cubic titanium dihydride by MACE-MPA-0 (machine-learned potential) => atomic volume 7 Å³/atom [observed: volume = 7.42 Å³/atom (diffraction)]